Task: estimate the HSE06 result for SnAl2S (I-42d).
Answer: theoretical smallest direct gap 1.902 eV and hole mass (harmonic mean over directions) 1.136 m_e

Task: estimate the rVV10 result for C8H6Te2 (P21/c).
Answer: theoretical smallest direct gap 1.756 eV

Task: estimate the rev-vdW-DF2 result for MoW2Se6 (P-6m2).
Answer: theoretical smallest direct gap 1.284 eV

Task: estimate the PBEsol+D3(BJ) result for AgAlSiS4 (I-4).
Answer: theoretical smallest direct gap 3.084 eV

Q: What does HSE06 give for Zn2MgSeTe2 (P3m1)?
A: The theoretical smallest direct gap is 1.546 eV.

Task: estimate the HSE06+D3 result for C4H5BrClN3 (P-1) (+4.5% biaxial strain in the (001) plane, other dimensions held).
Answer: theoretical smallest direct gap 3.729 eV, hole mass (harmonic mean over directions) 2.970 m_e, energy relative to the unstrained cell 2.087 meV/atom and mean in-plane stress, positive in tension 0.777 GPa

Q: What does Hartree-Fock give for AgScP2Se6 (P-31c)?
A: The theoretical smallest direct gap is 9.072 eV.

Q: What does HSE06 give for SnTiLi8O8 (Amm2)?
A: The theoretical smallest direct gap is 5.285 eV.

Task: estimate the HSE06 result for AlIrCaO6 (P-31c) (on the lattice of BaIrAlO6) (remark: doubtful).
Answer: theoretical smallest direct gap 0.173 eV

Task: estimate the sX-LDA result for Ba2Au2Te2Se (C2/m) (on the lattice of Ba2Ag2Te2Se).
Answer: theoretical smallest direct gap 1.159 eV

Task: estimate the LDA (VWN) result for SnCaS2 (P4/nmm) (started as Pmn21).
Answer: theoretical smallest direct gap 0.467 eV

In experiments on ZnS (sphalerite, F-43m), the band gap is 3.6 eV (at Γ).
Task: estimate the DD-r2SCANH result for ZnS (P42/mnm).
Answer: theoretical smallest direct gap 3.949 eV

Task: estimate the DD-r2SCANH result for SrY2F8 (P4/mmm).
Answer: theoretical smallest direct gap 12.08 eV

Task: estimate the HSE06 result for MgHg3S4 (C2/m) (on the lattice of MgHg3Se4).
Answer: theoretical smallest direct gap 1.829 eV

Q: What does B1WC give for InGeP (P3m1) (-0.75% biaxial strain in the (0001) plane)?
A: The theoretical smallest direct gap is 0.874 eV.

Q: What does r2SCAN+D3(BJ) give for C24H18N6 (P-1) (+1.2% biaxial strain in the (010) plane)?
A: The theoretical smallest direct gap is 0.231 eV.

When MgSiN2 (Pna21) is measured, the smallest direct gap is 6.35 eV (film, optical transmittance).
Task: estimate the MN15 result for orthorhombic MgSiN2 (at 2 GPa).
Answer: theoretical smallest direct gap 7.834 eV and median energy of the optical transitions 12.71 eV

Task: estimate the B3LYP result for Al2GaIn2N5 (I-4m2).
Answer: theoretical smallest direct gap 2.542 eV

Q: What does r2SCAN give for CrW3O12 (Cm) (+2% biaxial strain in the (001) plane)?
A: The theoretical smallest direct gap is 1.531 eV.

Experimentally, ZnCu2SiSe4 (Pmn21) has a smallest direct gap of 2.35 eV (wurtz-stannite, 300 K).
Task: estimate the HSE06 result for wurtzite-stannite ZnCu2SiSe4.
Answer: theoretical smallest direct gap 1.716 eV and median energy of the optical transitions 6.090 eV

Q: What does HSE06+D3(BJ) give for C5H13N3O3 (P-1)?
A: The theoretical smallest direct gap is 5.795 eV.

Task: estimate the HSEsol result for TlSnAgS3 (Cmcm) (+1.6% biaxial strain in the (001) plane).
Answer: theoretical smallest direct gap 1.012 eV and median energy of the optical transitions 4.082 eV

Task: estimate the PBEsol0 result for W2AlNaO8 (P-3m1) (on the lattice of InAlW2O8).
Answer: theoretical smallest direct gap 6.766 eV and median energy of the optical transitions 10.95 eV

Q: What does N12-SX give for a nanosheet of Ti2ZrHfSe8?
A: The theoretical smallest direct gap is 0.611 eV.